Simulation summary

According to r2SCAN, tetragonal Ni₆GaGe (P4/mmm, #123) has a unscreened plasma energy of free electrons of 2.63 eV, a least unscreened plasma energy over polarisations of 2.52 eV, a lowest plasmon of 18.06 eV, a plasmonic quality −ε1/ε2 at 633 nm of 0.51, a sunlight absorbed by an opaque piece of 32 % and a daylight through a 10 nm film of 18 %.
According to r2SCAN, tetragonal Rh₃IrIn₄ (P4/mmm, #123) has a states at the Fermi level per eV per atom of its element (Rh 4d) of 0.39, a states at the Fermi level per eV per atom of its element (Ir 5d) of 0.30, a states at the Fermi level per eV per atom of its element (In 5s) of 0.019 and a states at the Fermi level per eV per atom of its element (In 5p) of 0.13.
At the r2SCAN level, rhombohedral Zr₃Pt₄ (R-3, #148) shows a bulk modulus of 188 GPa.
According to r2SCAN with spin–orbit coupling, BaZrSi2O7 (P21/c) has a valence spin splitting of 0.00 meV, a valence spin splitting coefficient α of 0.00 eV Å, a conduction spin splitting of 0.00 meV and a conduction spin splitting coefficient α of 0.00 eV Å.
According to r2SCAN+rVV10, monoclinic CaMg₂I₆ (C2/m, #12) has a nearest neighbours (Mg–I) of 2.92 Å and a nearest neighbours (Ca–I) of 3.09 Å.
At the r2SCAN level, Y3Al2Ge4 (C2/m) shows a field gradient Vzz (Al) of 1.12 ×10²¹ V/m², a field gradient's asymmetry (Al) of 0.57, a quadrupole coupling size (Al) of 3.97 MHz and a highest NQR line (Al) of 1.13 MHz.
At the r2SCAN+rVV10 level, 1T-NbSe2 (P-3m1) shows an absorption of a small sphere in water (400 to 700 nm) of 19 μm²/μm³ and an absorption of a small sphere in water (700 to 1350 nm) of 6.9 μm²/μm³.
According to r2SCAN+U, Sr3FeO4F (I4/mcm) has a distance to the next valence band of its spin of 0.00 eV.
At the r2SCAN level, Cs4CdGe2O7 (P-1) shows a calculated band gap of 2.77 eV.
According to r2SCAN+rVV10 shifted to the HSE06 gap, orthorhombic Cs₅TcO₄F₂ (Amm2, #38) has a calculated onset above band gap of 0.44 eV, an onset of direct absorption at 10 per μm of 5.92 eV, a direct absorption at 589 nm of 0.00 per μm and an efficiency of an ideal solar cell 0.5 μm thick by direct absorption of 6.4 %.
According to r2SCAN+U, tetragonal Fr₂KMn₂F₇ (I4/mmm, #139) has a hole mass (in the ab plane) of 27 m_e.
According to r2SCAN+rVV10, orthorhombic CsHoZnSe₃ (Cmcm, #63) has a volume of 29.3 Å³ per atom. Experiment gives it a volume of 29.64 Å³/atom (153 K, diffraction).
At the r2SCAN+rVV10 level, BaPbMnS3 (Cmcm) shows a distance to the next valence band of its spin of 0.10 eV.
According to HSE06, Na2PuTiSe4 (P2/m) has a calculated least direct gap of 1.58 eV.
According to r2SCAN, monoclinic Y₄V₂Zn₃C₃ (C2/c, #15) has a band centre from the Fermi level (filled shells, C 2p) of -2.86 eV.
At the r2SCAN level, Rh3BSb (P-1) shows a plasma frequency of 2.82 eV, a rms Fermi velocity of 3.70 ×10⁵ m/s, a resistivity times mean free path of 24.5 ×10⁻¹⁶ Ω m², a lowest plasma frequency of 2.02 eV, a highest plasma frequency of 3.53 eV and a resistivity times mean free path along best axis of 16.2 ×10⁻¹⁶ Ω m².
At the r2SCAN+U level, monoclinic CuMgP₂O₇ (C2, #5) shows a nearest neighbours (P–O) of 1.50 Å, a nearest neighbours (Mg–O) of 1.96 Å and a nearest neighbours (Cu–O) of 2.00 Å.
At the r2SCAN level, rhombohedral Hf₃Pd₄ (R-3, #148) shows a volume of 17.6 Å³ per atom.
At the r2SCAN level, orthorhombic CuP₃O₉ (P2₁2₁2₁, #19) shows a volume of 11.7 Å³ per atom.
According to r2SCAN+rVV10, tetragonal SnBi₂As₃ (I4/mmm, #139) has a colour CIELAB (L*) of 95, a colour CIELAB (a*) of 0.00, a colour CIELAB (b*) of -1 and a colour CIELAB (C*) of 1.
According to r2SCAN, TiPdSi (Pnma) has an elastic constant (C44) of 100 GPa, an elastic constant (C55) of 98.9 GPa and an elastic constant (C66) of 122 GPa.
At the r2SCAN level, Rb4PaF10 (C2/m) shows a formation energy of -3.30 eV per atom.
According to HSE06, triclinic C₁₂H₈BrCuN₂ (P-1, #2) has a calculated band gap of 2.20 eV.
According to r2SCAN, orthorhombic MoPt₂Ge₂Si (Pmc2₁, #26) has a mean Bader charge (Mo) of 0.47 e, a mean Bader charge (Pt) of -0.84 e, a mean Bader charge (Ge) of 0.39 e and a mean Bader charge (Si) of 0.45 e.